compound & space group & system & functional & result & lab value \\
\hline
orthorhombic NiPdCoFe & Pmmm & - & DFT-PBEsol & net magnetization 1.39 μ_B/atom & Fe0.25Co0.25Ni0.25Pd0.25 (alloy, Fm-3m): saturation moment per atom = 1.478 μB (magnetization isotherm at 50 K) \\
cubic Pt3V & Pm-3m & with the lattice vectors of FePt3 & DFT (LDA) & calculated bandgap 0.00 eV & - \\
monoclinic ordered GeS0.5Te0.5 & Cm & under biaxial strain of -0.75% in the (100) plane & GW (G0W0 from PBE) & calculated bandgap 0.48 eV & - \\
orthorhombic Li2CsCl3 & Cmcm & - & PET-MAD-S 1.6 (machine-learned potential) & V/N 27.0 A^3/atom & - \\